DFT results

Crystal & Symmetry & System & Functional & Remark & Calculated E$_g$ [eV] & experimental value \\
\hline
TiSnPtSe6 & P312 & - & rVV10 & - & 0.00 & - \\
Ca$_5$Ag$_4$Zn & - & slab cut parallel to the (101) plane, thickness ≈ 7 Å, indexed as {510} in the underlying cubic cell, Li substituted for the outermost Ag & r²SCAN & - & 0.00 & - \\
Ti2CoIrGe2 & Pmc21 & - & GGA-PBEsol & - & 0.00 & - \\
LiNaPb$_2$Cl$_6$ & R3, rhombohedral & - & PBEsol+D3(BJ) & - & 3.72 & - \\
NiAs-type aluminum monophosphide & P6$_3$/mmc, hexagonal & (10-10) face, slab thickness = 18.6 Å & rVV10 & - & 0.00 & bulk AlP (zincblende, F-43m): band gap = 2.43 eV (300 K, indirect) \\
B19 MoRh & - & (001) face, slab thickness = 19.1 Å & HSE & - & 0.00 & bulk MoRh (phase not stated): band gap = 0 eV (a metal, no gap) \\
MgCd$_3$STe$_3$ & P3m1, trigonal & - & mBEEF & - & 1.37 & - \\
Ti$_2$MoGe$_6$ & C222, orthorhombic & (001) face, slab thickness = 13.4 Å & HSE12 & - & 0.00 & - \\
HgZn$_3$STe$_3$ & Amm2, orthorhombic & (010) face, slab thickness = 12.7 Å & HSE & - & 0.99 & - \\
Au2InSn & - & (11-20) film, about 8 Å thick (on the ordered crystal's own axes) & HSE & - & 0.00 & - \\
LaNiGa$_3$ & I-4m2, tetragonal & (100) face, slab thickness = 6.3 Å & HISS+SOC & - & 0.00 & - \\
BaVRuO$_6$ & P312, trigonal & (11-20) face, slab thickness = 5.1 Å & HSE12 & not the ground state & 3.32 & - \\
MnFe$_3$Co & Imm2, orthorhombic & (100) face, slab thickness = 4.8 Å & GGA-PBEsol & doubtful & 0.00 & - \\
RhPt$_2$Zn$_3$ & P4/mmm, tetragonal & (101) face, slab thickness = 11.4 Å & GGA-PBEsol & - & 0.00 & - \\
Y3RhAgPdGa3 & P-6 & - & HSE & - & 0.00 & - \\
Cu$_3$Nb$_2$O$_8$ & P-1, triclinic & (001) face, slab thickness = 11.5 Å & HSE & not the ground state & 3.01 & Cu3Nb2O8 (P-1): band gap = 2.5 eV (film, 145 nm, 295 K, UV-vis absorption edge) \\